Simulation summary

anhydrite (CaSO4) (space group Cmcm), -0.5% biaxial strain in the (100) plane by PBEsol => calculated minimum direct band gap 6.618 eV
O8 Si3 Ti1 (space group Cmmm), same cell size and shape as GeSi₃O₈ by r2SCAN => calculated minimum direct band gap 2.322 eV
ordered GaSe₀.₅S₀.₅ (space group P-3m1) by HSE06@PBE => calculated minimum direct band gap 2.012 eV
Ag1 Cl6 Rb2 Sb1 (space group Fm-3m), biaxially strained by +2.4% in the (111) plane, cell otherwise fixed by r2SCAN => calculated minimum direct band gap 2.664 eV
rh-indium(III) oxide, biaxially strained by +2% in the (0001) plane, cell otherwise fixed by PBE0@PBE => calculated minimum direct band gap 2.849 eV [experimental value: unstrained In2O3 (bixbyite, Ia-3): band gap = 2.9 eV]
Ca3 Hf2 O9 Zr1 (space group P4/mmm) by vdW-DF => calculated minimum direct band gap 3.870 eV
I1 Mg1 S2 Sc1 (space group I-4m2), (001) biaxial strain, ε = -1.5% by PBEsol => calculated minimum direct band gap 2.191 eV
ordered InSe₀.₅S₀.₅ (space group P-6m2) by r2SCAN => calculated minimum direct band gap 0.911 eV
GaAl3N4 (space group Cm) by LDA => calculated minimum direct band gap 3.767 eV [experimental value: Al0.75Ga0.25N (alloy, wurtzite, P63mc): band gap = 5.25 eV (film, 300 K, deep-UV photoluminescence)]
SnSiGe2 (space group Cm), +2% biaxial strain in the (001) plane by PBE0 => calculated minimum direct band gap 1.257 eV
MgCd2HgTe4 (space group Pm) by HSE06@PBE => calculated minimum direct band gap 1.395 eV
Ba3Ti2SnO9 (space group Cmm2) by HSE06 => calculated minimum direct band gap 3.942 eV
monoclinic tungsten(VI) oxide (space group P2₁/c) by HSE06@PBE (remark: doubtful: the cell's symmetry or starting geometry may have kept it from a lower structure) => calculated minimum direct band gap 2.793 eV [experimental value: smallest direct gap = 3.5 eV (direct optical gap, photoelectrochemical)]
Cu2 S1 Se3 Sn1 Zn1 (space group Cm), (001) biaxial strain, ε = +3% by HSE06 => calculated minimum direct band gap 0.547 eV [experimental value: Cu2ZnSn(S0.25Se0.75)4 (alloy, kesterite, I-4): optical gap = 1.1 eV (film, solar cell absorber, S/(S+Se) ratio by EDS, external quantum efficiency)]
cubic SrTiO3 (space group Pm-3m), -3% uniaxial strain along [111] by PBE => calculated minimum direct band gap 1.978 eV [experimental value: unstrained SrTiO3 (cubic perovskite, Pm-3m): smallest direct gap = 3.75 eV (Γ-Γ)]
Bi1 Sb5 Se9, nanosheet by HSE06@PBE => calculated minimum direct band gap 1.272 eV
LuBi2O4Cl (space group P4/mmm), -1.5% biaxial strain in the (001) plane, other dimensions held by HSE06@PBE => calculated minimum direct band gap 3.037 eV
ordered Hf₀.₅Zr₀.₅O₂ (space group Cmmm) by PBEsol => calculated minimum direct band gap 3.614 eV
As1 Ga4 P2 Sb1 (space group Pmm2), (100) biaxial strain, ε = -1% by r²SCAN0 => calculated minimum direct band gap 2.126 eV
Cd5ZnS6 (space group R3), -1% biaxial strain in the (0001) plane by GLLB-SC => calculated minimum direct band gap 2.561 eV
O6 Sn1 Sr2 Ti1 (space group Amm2) by r2SCAN => calculated minimum direct band gap 3.372 eV
ordered Sc₀.₇₅Al₀.₂₅N (space group Pm) by r2SCAN => calculated minimum direct band gap 2.023 eV
Pb1 S1 Se1 Zn1 (space group P3m1) by HSE06 => calculated minimum direct band gap 2.258 eV
SnSi3Ge4 (space group Amm2), +2.4% biaxial strain in the (001) plane, other dimensions held by HSE06 => calculated minimum direct band gap 0.535 eV
InGaSe2 (space group P-6m2) by PBE+D4 => calculated minimum direct band gap 0.316 eV
Mo1 Se1 Te1 (space group P-6m2) by LDA => calculated minimum direct band gap 0.607 eV
PZO (space group Amm2), (001) biaxial strain, ε = +1.6% by HSE06@PBE => calculated minimum direct band gap 3.921 eV
lead selenate (space group C2/c) by PBEsol => calculated minimum direct band gap 3.401 eV [experimental value: PbSeO4 (P21/c): band gap = 4.3 eV (powder, diffuse reflectance)]
Cu1 In1 P4 Sn2 (space group I-4) by PBEsol+U => calculated minimum direct band gap 0.407 eV
ordered W₀.₅Mo₀.₅S₂, nanosheet by HSE06@PBE => calculated minimum direct band gap 2.394 eV
S2 Se1 Zn3 (space group Imm2) by PBEsol => calculated minimum direct band gap 1.694 eV
ordered Hf₀.₅Ti₀.₅O₂ (space group P2₁/m), (010) biaxial strain, ε = +2.4% by SCAN => calculated minimum direct band gap 3.815 eV